compound & space group & functional & remark & total magnetic moment per atom [μB per atom] & experiment \\
\hline
GdCOB (Ca4GdO(BO3)3) & Cm & BEEF-vdW & - & 0.4 & - \\
Mn5Si3O12 & Ia-3d & PBE+D3 & D3 may have made this false; in its own antiferromagnetic order & 0.0 & - \\
MnPb2O4 & P-42_1c & r2SCANh & in its own antiferromagnetic order & 0.0 & - \\
manganese distannide (MnSn2) & I4/mcm & hybrid DFT (HSE06) & - & 1.2 & - \\
hcp thulium & - & revPBE+D3 & 4f moments left out & 0.0 & saturation moment per atom 7.14 μB (low-temperature saturation magnetization) \\
Ti2AlC MAX phase & P63/mmc & DFT (r2SCAN) & - & 0.0 & - \\
CdYb2S4 & Fd-3m & PBE+D3 & in its own antiferromagnetic order & 0.0 & - \\
MgZn2-type Fe2Sc & - & DFT-PBE & - & 0.9 & net moment 0.967 μB/atom (at 4.2 K, by magnetometry) \\
CdI2-type iron(II) iodide & - & DFT-PBEsol & in its own antiferromagnetic order & 0.0 & - \\
europium hexaboride (EuB6) & Pm-3m & HSE06+D3 & - & 1.0 & net moment 1 μB/atom \\
CdCeCsSe3 & Cmcm & BLYP & in its own antiferromagnetic order & 0.0 & - \\
NaVSi2O6 & C2/c & RPBE & in its own antiferromagnetic order & 0.0 & - \\
LaNi12B6 & Cmc21 & r2SCAN+D3 & - & 0.0 & - \\
cubic Laves phase Rh2Gd & - & r2SCAN+D3 & - & 2.3 & saturation moment per atom 2.343 μB (magnetisation in fields up to 50 kOe) \\
monoclinic europium phosphate & - & optB86b-vdW & - & 1.0 & - \\
dicobalt boride (Co2B) & I4/mcm & DFT-PBE & - & 0.7 & saturation moment per atom 0.507 μB (printed per 3d atom) \\
higher manganese silicide Mn15Si26 & - & BEEF-vdW & - & 0.0 & - \\
ferric selenite (Fe2(SeO3)3) & P6_3/m & r2SCANh & in its own antiferromagnetic order & 0.0 & - \\
V2NaO4 & C2/c & LAK & - & 0.4 & - \\
SnIrMn & F-43m & HSE06+D3 & in its own antiferromagnetic order & 0.0 & - \\
Nd3Te4 & I-43d & HSEsol & 4f moments left out & 0.0 & - \\
FeB-type LaSi & Pnma & rVV10 & - & 0.0 & - \\
Ni2NbAl & Fm-3m & vdW-DF3-opt2 & - & 0.0 & - \\
pyrophanite (manganese titanate) & - & r2SCANh & in its own antiferromagnetic order & 0.0 & - \\